DFT results

| Compound | Space group | System | experiment | Functional | Remark | Calculated energy band gap [eV] |
|---|---|---|---|---|---|---|
| C2H5N7O4 | P21/c | - | - | DD-PBE0 | - | 4.69 |
| GeCu2O4 | C2/c | - | - | HSE | - | 3.18 |
| CaPt2ZnSi (calcium platinum zinc silicide) | P4/nmm | - | - | r²SCAN-L | - | 0.00 |
| ScRh4In3 intermetallic | R-3m | shear strain of +6.75% between the [1-100] and [0001] directions | - | HSE | - | 0.00 |
| cubic WCoPb2O6 | - | - | - | r²SCAN | - | 0.00 |
| C9H9ClO3 | P21 | at 2 GPa | - | HSE06+D3(BJ) | - | 4.16 |
| Zn3Hg3Se4Te2 | Cm | - | - | HSE | - | 0.79 |
| Ge2ZnO3 | P21/m | - | - | HSE | - | 1.60 |
| CdSbP | R3m | - | - | HSE | - | 0.00 |
| In2AsB2P5 | I-4m2 | - | - | HISS+SOC | - | 0.00 |
| CrS2 | I-42d | - | - | HSE | - | 0.00 |
| Cd3Be5S4Se4 | P3m1 | - | - | r²SCAN | - | 1.23 |
| ZrS2I2 | P-1 | +1.5% equibiaxial strain in (001) | - | HSE06+D3 | - | 2.14 |
| ilmenite TiNiO3 | - | - | - | r²SCAN | doubtful: two programs disagree under PBEsol | 2.33 |
| Mg2SnSe4 (magnesium tin selenide) | Fd-3m | +1.6% biaxial strain parallel to (001), zero out-of-plane strain | - | GGA-PBEsol | - | 0.00 |
| CdHg3S4 | R3m | - | - | r²SCAN | doubtful: the gap is so narrow that the bands may be crossed or inverted | 0.10 |
| InAlS2 (indium aluminum sulfide) | Cm | - | - | LDA | - | 1.01 |
| C4H9PO4Se | Pc | at 4 GPa | - | evGW@r²SCAN | - | 7.37 |
| La2Ir3CuGa4 intermetallic | P-4m2 | +2% equibiaxial strain in (110) | - | HSE | - | 0.00 |
| LiScHf2O6 (lithium scandium hafnium oxide) | R3 | cell parameters taken from LiScPb2O6 | - | LDA | - | 4.47 |
| Sn3Ga intermetallic | Pm-3m | cell parameters taken from Cu3Ga | - | HSE | - | 0.00 |
| ZnS (zinc sulfide) | P63mc | [11-20] axis strained uniaxially by +1.2% | unstrained ZnS (phase not stated): band gap 3.8 eV (direct) | GGA-PBEsol | - | 2.05 |
| NbMoSe4 | P-3m1 | +1.5% uniaxial strain along [11-20], other dimensions held | - | HSE06+D3(BJ) | - | 0.00 |
| Pb2Sn4Zn2SeS7 | P1 | - | - | M06-HF | - | 5.94 |
| K4Ag3AuZr2S8 | C2 | -0.8% uniaxial strain along [001] | - | PBE0-1/3 | - | 3.90 |
| famatinite-type GaIn3As4 | - | ε = +3% along [001], all other strain components zero | unstrained GaIn3As4 (alloy, F-43m): band gap 0.57 eV (13 K, photoluminescence) | CAM-B3LYP | - | 2.27 |
| Ba3In2As2P2 | Cm | +1.5% biaxial strain in the (001) plane, other dimensions held | - | GW (G0W0@r²SCAN) | - | 0.75 |
| MoSn2S2Se4 | P3m1 | at 6 GPa | - | HSE | - | 0.00 |
| SNF | P-421c | at 3 GPa | - | LDA | - | 3.14 |
| NiPd8In5 | Amm2 | - | - | r²SCAN+rVV10 | - | 0.00 |
| Hg8SeTe7 | R3m | on the lattice of Cd8SeTe7 | - | GGA-PBEsol | - | 0.00 |
| Sr6TaSe8 (strontium tantalum selenide) | Fm-3m | - | - | GGA-PBEsol | - | 0.00 |